Simulation summary

RuIrO4 in Cmmm | r2SCAN | electronic DOS in a window of about ±0.2 eV centered on the Fermi energy: 0.433 states/eV per atom
GeSi13 in R3m, under biaxial strain of +2.4% in the (0001) plane | GFN1-xTB (tight binding) | computed band-gap energy: 0.3 eV
Cu4InBi in P-6m2, at a pressure of 4 GPa | TPSS | electronic DOS in a window of about ±0.2 eV centered on the Fermi energy: 0.312 states/eV per atom
ordered Sn0.75Si0.25O2 in C2/m | LDA (VWN) | average electron effective mass: 0.23 mₑ
Cu2CdSnTe2S2 in Fmm2, under biaxial strain of +1% in the (001) plane | SevenNet-l3i5 (machine-learned potential) | strain energy: 0.753 meV/atom | mean in-plane normal stress in the tension-positive convention: 0.463 GPa
beta-Nb2N in P-31m, +2.4% biaxial strain in the (0001) plane, other dimensions held | LDA | electronic DOS in a window of about ±0.2 eV centered on the Fermi energy: 0.417 states/eV per atom
InAlPSb in P3m1 | PBE+D3(BJ) | shear modulus (VRH average): 29.28 GPa | VRH-averaged elastic modulus E: 75.13 GPa | elastic stiffness c11: 101.0 GPa | elastic stiffness c12: 40.75 GPa | elastic stiffness c13: 28.32 GPa | elastic stiffness c33: 122.8 GPa
Mo3WSe8 in Imm2 | r²SCAN+rVV10 | a: 3.309 angstrom | b-axis lattice constant: 26.26 angstrom | unit cell dimension c: 5.732 angstrom | crystal density: 7.358 g/cm³ | average nearest-neighbor distance ⟨d_NN⟩: 2.531 angstrom
tetragonal perovskite BaTiO3 | GW (G0W0 from PBE) | computed band-gap energy: 3.3 eV; vs experimental value: band gap 3.3 eV (perovskite, approximate)
Cd2ZnS3 in P3m1 | PBEsol (remark: without LO-TO splitting) | top zone-centre optical mode: 326 cm^-1
defect chalcopyrite CdGa2S4 | r2SCAN | elastic stiffness c33: 60.04 GPa | elastic stiffness c44: 34.96 GPa | Poisson's ratio from the Hill-averaged bulk and shear moduli: 0.273 | polycrystalline longitudinal elastic wave velocity v_l: 4.343 km s⁻¹ | polycrystalline transverse sound velocity: 2.427 km s⁻¹ | elastic-constant Debye temperature T_D: 283.4 K; vs experimental value: CdGa2S4 (phase not stated): Debye temperature 373 K (80 K, calorimetric, effective value from heat capacity at the stated temperature)
ThBi in Pm-3m | PET-OMat-S (machine-learned potential) | volume per atom: 31 Å^3/atom
Ta5N6 in P6_3/mcm, +4.5% biaxial strain in (10-10), no Poisson relaxation | PBEsol | average nearest-neighbor distance ⟨d_NN⟩: 2.178 angstrom | smallest first-neighbour distance of nitrogen: 2.162 angstrom | longest center-to-vertex distance in the N coordination polyhedron: 2.276 angstrom
Pb2SnHf3O9 in P-3m1 | r²SCAN+rVV10 | computed direct gap E_g,dir: 2.538 eV
Li2TaNbO6 in R-3, +2% biaxial strain in the (0001) plane | PBEsol | average electron effective mass: 0.60 mₑ
Pt2NCl in P-4m2, same cell size and shape as Pt2NBr | r2SCAN | average nearest-neighbor distance ⟨d_NN⟩: 2.182 angstrom | average Cl-site bond length (4 nearest neighbors): 2.582 angstrom
ordered InTe0.5S0.5 in Ima2 | MACE-MPA-0 (machine-learned potential) (remark: doubtful: it relaxed to a cell whose proportions differ from the given one's by over 8%; without LO-TO splitting) | top zone-centre optical mode: 283 cm^-1
LaB6 in Pm-3m, -1.5% uniaxial strain along [001] | PBEsol+D3(BJ) | volume per atom: 10 Å^3/atom; vs experimental value: unstrained LaB6 (Pm-3m): volume 10.26 Å³/atom (diffraction)
Pb5HgS6 in P-6m2 | LDA | volume per atom: 29 Å^3/atom
LiAgGa2 in Fm-3m | r2SCAN | enthalpy of formation: -0.1 eV atom⁻¹
TiNi in Pmma, at 9 GPa | PBEsol | electronic DOS in a window of about ±0.4 eV centered on the Fermi energy: 1.020 states/eV per atom
Ba2ZrTiO6 in P4/mmm, -0.75% biaxial strain in the (001) plane | PBE | average electron effective mass: 0.64 mₑ
ordered Ge2.5Si0.5N4 in Pm, +2% biaxial strain in (100), no Poisson relaxation | PET-OMAD-S (machine-learned potential) | strain energy: 13.13 meV/atom | mean in-plane normal stress in the tension-positive convention: 8.380 GPa
δ-MoC | PBEsol | bulk elastic modulus: 362 GPa